Computed values

## Ge₄NiPd₂Pt (space group #6), +1% isotropic strain within the (001) plane
PET-OMat-S (machine-learned potential) results
volume: 16.1 Å³/atom

## rock-salt CNb (space group #225)
DFT (PBE) results
bulk modulus: 302 GPa
experiment: bulk modulus = 296 GPa

## zincite (OZn), -3% isotropic strain within the (0001) plane
BLYP results
volume: 12.3 Å³/atom
experiment: unstrained OZn (P63mc): volume = 11.80 Å³/atom (diffraction)

## NaBiTe2 (space group P4/mmm)
PET-OMat-S (machine-learned potential) results
remark: without LO-TO splitting
top optical phonon: 174 cm-1

## wurtzite HgTe (space group #186)
r2SCAN meta-GGA results
volume: 35.6 Å³/atom
experiment: HgTe (F-43m): volume = 33.70 Å³/atom (diffraction)

## HfO₄W (space group #7), shear strain of +1.2% between the [001] and [010] directions
DFT (PBE) results
density of states within about 0.4 eV of the Fermi level: 0.336 states/eV per atom

## CoFe₃Ga₂V₂ (space group #160)
MACE-MPA-0 (machine-learned potential) results
bulk modulus: 196 GPa

## hexagonal CdTe
HSE06@PBE results
theoretical band gap: 1.33 eV
experiment: CdTe (P63mc): band gap = 1.47 eV (film, UV-Vis absorption)

## Ta2CN (space group P4/nmm), +1% biaxial strain in the (100) plane
DFT (PBE) results
density of states within about 0.2 eV of the Fermi level: 0.365 states/eV per atom
energy relative to the unstrained cell: 3.658 meV/atom
mean in-plane stress, positive in tension: 5.491 GPa

## CdZnTe2 (space group P-4m2), -3% biaxial strain in the (001) plane, other dimensions held
revTPSS results
mean electron mass: 0.10 m_e

## In2SeS (space group R3m)
PBEsol+D3 results
hole mass (harmonic mean over directions): 0.214 m_e

## C (space group Fd-3m)
r²SCAN0 results
theoretical smallest direct gap: 7.819 eV
experiment: smallest direct gap = 7.3 eV (ultraviolet reflectance with Kramers-Kronig analysis)

## TiZrO4 (space group P-4m2)
MACE-MPA-0 (machine-learned potential) results
energy of formation: -3.22 eV/atom
experiment: TiZrO4 (Pbcn): formation enthalpy = -2024.1 kJ/mol (298 K)

## NiFI, sheet
PBE+U results
remark: doubtful
ionization energy: 4.99 eV

## InGaCdO4 (space group R3m), on the lattice of InGaZnO4
CHGNet 0.3.0 (machine-learned potential) results
lowest optical phonon at the zone centre (negative if imaginary): 43.88 cm⁻¹

## ordered Hg₀.₅Zn₀.₅S₀.₅Se₀.₅ (space group #160), +3% isotropic strain within the (0001) plane
CHGNet 0.3.0 (machine-learned potential) results
energy relative to the unstrained cell: 5.171 meV/atom
mean in-plane stress, positive in tension: 1.083 GPa

## Se₅TaV (space group #107), P = 1 GPa
r2SCAN meta-GGA results
density of states within about 0.2 eV of the Fermi level: 0.618 states/eV per atom

## InLaO₂Se (space group #10), P = 10 GPa
DFT (PBEsol) results
theoretical band gap: 0.00 eV

## ferroelectric LiNbO₃
DFT (PBEsol) results
theoretical smallest direct gap: 3.535 eV
experiment: smallest direct gap = 3.9 eV (single crystal, 298 K, direct transition)

## MoSSe (space group #187)
SevenNet-0+D3(BJ) (machine-learned potential) results
volume: 18.6 Å³/atom

## GeHfMg₂O₆ (space group #146)
DFT (PBEsol) results
theoretical smallest direct gap: 4.057 eV

## GaIn₃N₆Sc₂ (space group #99), uniaxial strain ∥ [001]: -1.2%
PET-OMAD-S (machine-learned potential) results
volume: 11.6 Å³/atom

## Ga2AlP3 (space group P3m1), +2% biaxial strain in the (0001) plane
GFN1-xTB (tight binding) results
volume: 22.8 Å³/atom

## Ba2TiSnO6 (space group Pmm2)
GW (G0W0@PBE) results
theoretical band gap: 3.03 eV

## Au3AgSn4 (space group R3), -0.5% biaxial strain in the (0001) plane
DFT (PBE) results
volume: 22.9 Å³/atom

## CuAu-type CuInTe₂
revPBE results
remark: without LO-TO splitting
top optical phonon: 164 cm-1

## HfO₆RuSr₂ (space group #127)
DFT (PBE) results
density of states within about 0.4 eV of the Fermi level: 0.363 states/eV per atom

## Ge₃Si₃TiW₂ (space group #8)
PET-OMAD-S (machine-learned potential) results
volume: 14.3 Å³/atom

## AlBNAs (space group R3m), -1.5% biaxial strain in the (10-10) plane
DFT (PBEsol) results
strain normal to the (10-10) plane: 0.621 %

## CoNi₂Si₆ (space group #71)
PET-OMat-S (machine-learned potential) results
volume: 13.0 Å³/atom

## PbGe7 (space group Pmm2)
PET-MAD-S 1.6 (machine-learned potential) results
energy of formation: 0.09 eV/atom

## ordered HTa₀.₅Nb₀.₅S₃ (space group #146)
DFT-LDA results
volume: 15.5 Å³/atom